Compound	Space group	Case	measured	Functional	Result
BaCu2Te2	Pnma, #62	-	-	r²SCAN+rVV10	formation energy -0.87 eV/atom
Ag3Hg2	P-3m1, #164	-	-	the learned potential PET-MAD, at its own relaxed structure and not DFT's	volume in a learned potential, at its own relaxed structure 19.87 Å³ per atom; formation energy in a learned potential, at its own relaxed structures 0.066 eV per atom; energy above rivals in a learned potential, at its own relaxed structures 66 meV per atom
chloromagnesite (MgCl2)	-	ion: Ni2+, site: Mg	-	NEVPT2	energy of Ni²⁺'s ³T2 band 0.89 eV; energy of Ni²⁺'s ³T1(F) band 1.51 eV; energy of Ni²⁺'s ³T1(P) band 3.11 eV
LiSi5BO12	C2221, #20	-	-	DFT-r2SCAN	formation energy -2.86 eV/atom
HfO2: the (−111) surface of monoclinic HfO2 with 4 H added and 1 O removed, structure 65ca68	-	-	-	our DFT code (PBEsol)	energy from the start -1.86 eV
Th3N4	R-3m	-	band gap 1.7 eV	r²SCAN+rVV10	theoretical band gap 1.73 eV
LuFe2Si2	I4/mmm	-	-	DFT-r2SCAN	net magnetic moment 0.99 μB/atom
Mg2OCl2	R-3m	-	-	optB86b-vdW	density 2.78 g/cm³
NpO3	I4/mcm, #140	-	-	DFT-r2SCAN	largest atomic moment 0.93 μB; magnetisation 0.00 T; lead of parallel spins over the best other order -21.6 meV per magnetic atom
BaTiO3	Cmcm, #63	-	BaTiO3 (perovskite, P4mm): band gap 3.3 eV (approximate)	DFT-HSE06	theoretical band gap 2.98 eV
Y3CNF2	R3m	-	-	DFT-HSE06	volume 14.8 Å³/atom
Pt3B	Cm, #8	(001) facet	-	PET-MAD, on a structure that it relaxed and DFT didn't	adsorption energy of H by a learned potential, which relaxed the structure -0.49 eV; adsorption energy of S by a learned potential, which relaxed the structure -1.31 eV; adsorption energy of H less that of S by a learned potential, which relaxed the structure 0.82 eV
Cl–Si–Si–CH3 surface dimer under +1% strain	-	-	-	Quantum ESPRESSO (PBE, equivalent core)	Si 2p shift of the left atom 0.72 eV
PbFCl-type NpOCl	-	-	-	DFT-r2SCAN	formation energy -3.18 eV/atom
YAuSe2	Pnma, #62	-	-	r²SCAN+rVV10	net magnetic moment 0.00 μB/atom
vacancy-ordered double perovskite Cs2HfI6	-	-	-	DFT-HSE06	theoretical band gap 3.03 eV